{"formula": "nickel zirconium fluoride (NiZrF6)", "sg": "Fm-3m, no. 225", "xc": "WC", "net spin moment [μ_B/atom]": 0.25}
{"formula": "Tl3TaSe4", "sg": "I-43m", "case": "on the lattice of Tl3VSe4", "xc": "DFT-PBEsol", "calculated minimum vertical band gap [eV]": 1.774}
{"formula": "ordered PbS0.5Se0.5", "sg": "P4/mmm, no. 123", "xc": "DFT (r2SCAN)", "V/N [Å3/atom]": 28.1}
{"formula": "GeTaVS6", "case": "sheet, uniaxially strained in-plane by +6%, normal to a shortest lattice vector, remaining dimensions unchanged", "xc": "SCAN", "IP [eV]": 5.77}
{"formula": "PtAu intermetallic", "sg": "R-3m, no. 166", "case": "(0001)-plane biaxial strain: -0.8%", "xc": "DFT-PBEsol", "a-axis length [Å]": 2.795, "c-axis length [Å]": 14.19, "density ρ [g/cm3]": 20.35, "mean nearest-neighbor separation [Å]": 2.795, "minimum first-shell distance around Au [Å]": 2.795, "distance from Au to its farthest first-shell neighbor [Å]": 2.863}
{"formula": "cadmium indium aluminum oxide (Cd2InAlO5)", "sg": "P63/mmc, no. 194", "xc": "DFT-PBEsol", "ΔHf [eV/atom]": -1.71}
{"formula": "Na2TaBiO6", "sg": "P4/mmm", "case": "-1% uniaxial strain along [100]", "xc": "DFT-PBEsol", "V/N [Å3/atom]": 13.5}
{"formula": "gadolinium indium nitride (Gd3InN)", "sg": "Pm-3m, no. 221", "xc": "PET-OMat-S (machine-learned potential)", "V/N [Å3/atom]": 23.4, "expt.": "volume 23.00 Å³/atom (diffraction)"}
{"formula": "Zn3S2Te", "sg": "P3m1, no. 156", "xc": "Stillinger-Weber (force field)", "lowest ω_opt(Γ) (< 0 if imaginary) [1/cm]": 68.45}
{"formula": "GeSc2Te4", "case": "sheet", "xc": "DFT-PBEsol", "CBM depth below vacuum [eV]": 4.56}
{"formula": "CaCu5-type Cu5La", "xc": "DFT-PBEsol", "DOS near EF (about ±0.2 eV) [states/eV per atom]": 0.658}
{"formula": "ordered Hf0.5Ti0.5O2", "sg": "P21212, no. 18", "case": "+4.5% [100]/[010] shear strain", "xc": "DFT-PBEsol", "total energy per atom referenced to zero strain [meV atom⁻¹]": 8.035, "τ_shear [GPa]": 5.134}